Calculated properties

[r2SCAN] Y2C electride (space group R-3m), (11-20)-oriented surface, thickness t = 5.3 Å: calculated band gap E_g = 0.00 eV; vs measured: bulk Y2C (R-3m): band gap 0 eV (metallic, no gap)
[WC] fluorite CdF2 (space group Fm-3m), (111)-oriented surface, thickness t = 15.6 Å: calculated band gap E_g = 3.03 eV; vs measured: bulk CdF2 (Fm-3m): band gap 7.8 eV (an indirect gap, at an unstated temperature)
[HSE06] LiSbO3 (space group R-3), (11-20)-oriented surface, thickness t = 7.8 Å: calculated band gap E_g = 3.80 eV
[HSE03] AgHF2 (space group R-3m), (11-20)-oriented surface, thickness t = 9.3 Å: calculated band gap E_g = 3.49 eV
[HSE06@PBE] In2O3 (space group C2/c): calculated band gap E_g = 2.55 eV; vs measured: In2O3 (Ia-3): optical gap 3.7 eV
[PBEsol] B1 LiCl, (001)-oriented surface, thickness t = 15.4 Å: calculated band gap E_g = 5.92 eV; vs measured: bulk LiCl (NaCl structure, Fm-3m): band gap 9.4 eV
[PBEsol+D3] rock-salt LiI: calculated band gap E_g = 4.32 eV; vs measured: band gap 6.1 eV (rock salt, mostly low-temperature values)
[revPBE] VNbO5 (space group P2/m): calculated band gap E_g = 0.97 eV
[HSE06] thorium brannerite (ThTi2O6), (010)-oriented surface, thickness t = 7.6 Å: calculated band gap E_g = 4.75 eV
[PBEsol] ordered TiTa0.5Nb0.5Si4 (space group C222): calculated band gap E_g = 0.00 eV
[HSE06@PBE] In2AlGaS6 (space group R3): calculated band gap E_g = 1.56 eV
[PBE0@PBE] ordered Sr0.5Ca0.5H2 (space group Pmn2_1): calculated band gap E_g = 4.74 eV
[vdW-DF-C09] ScSbSeTe2 (space group R3m), ultrathin sheet, 3-layer: calculated band gap E_g = 0.00 eV
[HSE06@PBE] HfZrO4 (space group Pmmn): calculated band gap E_g = 6.24 eV
[r²SCAN+rVV10] ordered MoS0.25Se1.75 (space group Cm), ultrathin sheet, 2-layer: calculated band gap E_g = 1.18 eV
[WC] Sn2GeSeTe2 (space group P3m1): calculated band gap E_g = 0.38 eV
[HSE06@PBE] Cd2HgCl6 (space group C2/m), sheet, 1 layer: calculated band gap E_g = 4.21 eV
[PBE0@PBE] Sn3ZnO4 (space group Pmm2): calculated band gap E_g = 1.63 eV
[PBEsol] YInZn2Si2N6 (space group P1): calculated band gap E_g = 1.89 eV
[PBEsol] CuBS2 (space group I-42d), (110) surface, 3.5 Å film: calculated band gap E_g = 2.10 eV; vs measured: bulk CuBS2 (I-42d): band gap 3.61 eV (powder, UV-Vis diffuse reflectance)
[LDA] Cr3AlO4Cl4 (space group Amm2): calculated band gap E_g = 0.63 eV
[PBE] CeGa2Al2 (space group I4/mmm), (100)-oriented surface, thickness t = 4.2 Å: calculated band gap E_g = 0.00 eV; vs measured: bulk CeGa2Al2 (I4/mmm): band gap 0 eV (a metal, no gap)
[r2SCAN] geikielite (MgTiO3) (space group R-3), (0001)-oriented surface, thickness t = 9.2 Å: calculated band gap E_g = 4.11 eV; vs measured: bulk MgTiO3 (R-3): band gap 3.7 eV (298 K)
[HSE06@PBE] ordered CdSe0.5Te0.5 (space group P3m1), (11-20)-oriented surface, thickness t = 4.5 Å: calculated band gap E_g = 2.86 eV
[PBEsol] CaMgO4 (space group P2_1/c), (001)-oriented surface, thickness t = 7.7 Å: calculated band gap E_g = 2.99 eV
[HSE06@PBE] Na5Cl3Br2 (space group C2/m), (001) surface, 12.8 Å film: calculated band gap E_g = 5.68 eV
[r²SCAN+D3(BJ)] La4N2S3 (space group Pnnm), (100)-oriented surface, thickness t = 6.8 Å: calculated band gap E_g = 1.82 eV
[HSE03] ZrSn2SeS5, ultrathin sheet: calculated band gap E_g = 1.41 eV
[HSEsol] ordered Sc0.5Al0.5N (space group P4/mmm), (110)-oriented surface, thickness t = 4.3 Å: calculated band gap E_g = 2.08 eV
[HSE06] ordered ZnS0.5Te0.5 (space group P3m1): calculated band gap E_g = 1.30 eV; vs measured: ZnS0.5Te0.5 (alloy): band gap 2.36 eV
[r2SCAN] LaPt2Si2 (space group P4/nmm), (110)-oriented surface, thickness t = 8.5 Å: calculated band gap E_g = 0.00 eV; vs measured: bulk LaPt2Si2 (P4/nmm): band gap 0 eV (a metal, no gap)
[GW (G0W0@PBE)] InGaN2 (space group P3m1): calculated band gap E_g = 0.91 eV; vs measured: In0.5Ga0.5N (alloy, wurtzite, P63mc): band gap 1.75 eV (film, 295 K, optical absorption)